First-principles data

Crystal; Space group; System; lab value; Theory; Remark; Result
MnSnF₆; P-1, no. 2; -; MnSnF6 (R-3): volume = 14.93 Å³/atom (diffraction); hybrid DFT (HSE06); -; V/N 16.2 Å3/atom
AgPb2Br5; C2/c; -; volume = 29.22 Å³/atom (diffraction); PET-OMat-S (machine-learned potential); -; V/N 30.8 Å3/atom
Cd₃Mg₄S₆Se; R3m, no. 160; -; -; DFT (PBEsol); without LO-TO splitting; highest-frequency Γ mode without LO–TO splitting 384 cm^-1
ZnMoO₄; P2/c, no. 13; -1.5% axial strain in the [001] direction; unstrained ZnMoO4 (P-1): volume = 14.27 Å³/atom (diffraction); LC-ωPBE; -; V/N 10.9 Å3/atom
CdMnTe2; Pmm2; on the lattice of CdZnTe2; -; DFT (r2SCAN); -; "avg. NN distance r_NN 2.728 Å; mean distance d_avg of the 4 nearest atoms from the Mn site 2.704 Å"
MgZn₅Te₆; P3m1, no. 156; -; -; TPSSh; -; calculated E_g^dir 2.105 eV
In₅P₂AsSb₂; I-4m2, no. 119; -; -; hybrid DFT (HSE06); -; electron effective mass 0.03 mₑ
VSe; P6₃/mmc, no. 194; +1% axial strain in the [0001] direction; -; DFT (r2SCAN); not the ground state; "highest spin moment of any atom 2.723 μB; total energy per atom referenced to zero strain 0.574 meV per atom; tension-positive uniaxial stress 1.071 GPa"
Mg₃ZnS₄; R-3m, no. 166; -; -; DFT (PBEsol); -; "lowest optical phonon frequency at Γ (imaginary shown as negative) 85.54 cm^-1; average ε_∞ 6.361; directionally averaged long-wavelength refractive index 2.522; extraordinary minus ordinary refractive index -0.040"
Zn3S2Te; I-4m2; -; -; hybrid DFT (HSE06); -; calculated E_gap 2.12 eV
LaNi₂Si₂; I4/mmm, no. 139; using the ScNi₂Si₂ cell parameters; -; DFT (LDA); doubtful: the average over energy may be far from the value at the Fermi level itself, and can even change the other way; DOS near E_F (about ±0.2 eV) 0.844 states/eV per atom
Sc₃CoAl₃Si₂; P-62m, no. 189; -; -; MACE-MPA-0 (machine-learned potential); -; formation enthalpy -0.75 eV/atom
zircon-type ScVO₄; I4₁/amd, no. 141; -; highest zone-centre phonon = 914.2 cm⁻¹ (powder, Raman); hybrid DFT (HSE06); without LO-TO splitting; highest-frequency Γ mode without LO–TO splitting 963 cm^-1
27R-SiC; R3m, no. 160; -2% axial strain in the [0001] direction; unstrained SiC (3-layer polytype, F-43m): highest zone-centre phonon = 795 cm⁻¹ (Raman); DFT (PBEsol); without LO-TO splitting; highest-frequency Γ mode without LO–TO splitting 969 cm^-1
beta-Ga₂Se₃; Cc, no. 9; -; -; DFT (r2SCAN); without LO-TO splitting; highest-frequency Γ mode without LO–TO splitting 288 cm^-1
Pb₅SnTe₆; C2/m, no. 12; biaxial ε_∥ = +2.25%, (100) plane; -; DFT (LDA); -; calculated E_g^dir 0.374 eV
CoSc₂; I4/mcm, no. 140; -; -; hybrid DFT (HSE06); -; lowest optical phonon frequency at Γ (imaginary shown as negative) 124.1 cm^-1
Lu₄Pd₃PtBi₄; P-43m, no. 215; -; -; hybrid DFT (HSE06); -; V/N 24.1 Å3/atom
HfTe₂; P6₃mc, no. 186; P = 1.5 GPa; -; rVV10; -; DOS near E_F (about ±0.2 eV) 0.299 states/eV per atom
Bi₂Se₂Te; I4/mmm, no. 139; -; -; SG4; -; DOS near E_F (about ±0.2 eV) 0.208 states/eV per atom
GaAl₂P₃; Immm, no. 71; -; -; DFT (r2SCAN); -; "ρ 3.672 g/cm^3; avg. NN distance r_NN 2.520 Å; lattice parameter a 3.589 Å; b lattice parameter 5.053 Å; unit-cell parameter c 10.80 Å; mean distance d_avg of the 6 nearest atoms from the P site 2.537 Å"
Ti₃IrRh₂; P4/mmm, no. 123; -; -; PET-OMat-S (machine-learned potential); -; V/N 15.0 Å3/atom
Li₂HgCl₃I; P1, no. 1; -; -; DFT (PBEsol); doubtful; hole effective mass m_h* harmonically averaged over directions 2.291 mₑ
Cs₂Ge₂O₃; R-3m, no. 166; -; -; DFT (LDA); -; "hole effective mass m_h* harmonically averaged over directions 0.211 mₑ; Voigt–Reuss–Hill shear modulus 24.22 GPa; Young's modulus (Voigt–Reuss–Hill average) 58.86 GPa; elastic stiffness coefficient c11 116.6 GPa; elastic stiffness coefficient c12 30.69 GPa"
InAl₄AsSb₄; R3m, no. 160; -; -; r²SCAN+SOC; -; calculated E_gap 0.63 eV
YGaO₃; R-3c, no. 167; -; -; hybrid DFT (HSE06); -; "calculated E_g^dir 5.936 eV; hole effective mass m_h* harmonically averaged over directions 1.311 mₑ"
HgZnSn₂Bi₄; I-4, no. 82; -; -; DFT (PBEsol); -; formation enthalpy 0.13 eV/atom
fluorite-type SrCl₂; -; -2.4% axial strain along [110] at fixed cross-section; -; PBEsol+D3(BJ); without LO-TO splitting; highest-frequency Γ mode without LO–TO splitting 202 cm^-1
Ca₂ScC₃; Immm, no. 71; using the Ca₂ScO₃ cell parameters; -; MS1; -; calculated E_gap 0.00 eV
Sc₂HfN₃; P-3m1, no. 164; -; -; DFT (r2SCAN); -; "DOS near E_F (about ±0.2 eV) 0.172 states/eV per atom; polarization-averaged intraband plasma energy 5.341 eV; intraband plasma energy for polarisation parallel to the basal plane 5.705 eV; intraband plasma energy for polarisation parallel to the c axis 4.525 eV; directionally averaged resistivity–mean free path product 14.97 10⁻¹⁶ Ω m²; product of resistivity and electron mean free path in the ab plane 13.29 10⁻¹⁶ Ω m²"
Mg₂SeTe; I-42d, no. 122; biaxial ε_∥ = -2.4%, (001) plane; -; DFT (PBEsol); -; V/N 29.1 Å3/atom
V3Sn; P4/mmm; -; -; DFT (PBEsol); -; "DOS near E_F (about ±0.2 eV) 0.891 states/eV per atom; mean magnitude of the group velocity on the Fermi surface 2.384 10⁵ m/s; polarization-averaged intraband plasma energy 3.315 eV; intraband plasma energy for polarisation parallel to the basal plane 3.418 eV; intraband plasma energy for polarisation parallel to the c axis 3.097 eV; directionally averaged resistivity–mean free path product 13.67 10⁻¹⁶ Ω m²"